First-principles data

| formula | symmetry | theory | bulk modulus K calculated with AFQMC [GPa] | AFQMC equilibrium volume [Å³/atom] | lab value |
|---|---|---|---|---|---|
| simmonsite AlLiNa₂F₆ | - | AFQMC on the volume (with the RPA's size correction and r2SCAN's curve) | 67 | 10.39 | volume 10.65 Å³/atom (diffraction) |
| K3TeF | Pm-3m | AFQMC on the volume (with the RPA's size correction and r2SCAN+rVV10's curve) | 26 | 28.40 | - |